First-principles data

[LDA] 3C-silicon carbide: mean atomic volume = 10.1 Å^3/atom [measured: volume 10.35 Å³/atom (diffraction)]
[rMS-RPBEl] trigonal La3GeTe2 (space group P-3m1): electronic density of states near the Fermi level (within about 0.2 eV) = 0.396 states/eV per atom
[r2SCAN] rhombohedral YSc5AlN7 (space group R3m) (remark: without LO-TO splitting): highest Γ-point phonon frequency = 690 cm^-1
[HSE06] monoclinic MgPb2SnSe4 (space group C2/m) (remark: without LO-TO splitting): highest Γ-point phonon frequency = 192 cm^-1
[HISS+SOC] tetragonal SrTaO3 (space group P4/mbm): calculated band gap Eg = 0.00 eV
[PBEsol] hexagonal K3BO3 (space group P63/m) (remark: without LO-TO splitting): highest Γ-point phonon frequency = 1215 cm^-1
[PBEsol] tetragonal BaCoCu2O4 (space group P4/mmm): electronic density of states near the Fermi level (within about 0.2 eV) = 0.744 states/eV per atom, spin polarisation in the vicinity of the Fermi level = -77.69 %, largest on-site spin moment = 1.326 μB
[PBEsol] tetragonal ordered HgS0.5Te0.5 (space group I-42d), using the Cd2STe cell parameters (remark: without LO-TO splitting): highest Γ-point phonon frequency = 261 cm^-1